DFT results

- MoRuSi [P-6m2]: mBEEF cell volume per atom 13.6 Å³/atom
- AlB2-type ZrB$_2$: LDA cell volume per atom 9.9 Å³/atom; vs experiment: volume 10.18 Å³/atom (diffraction)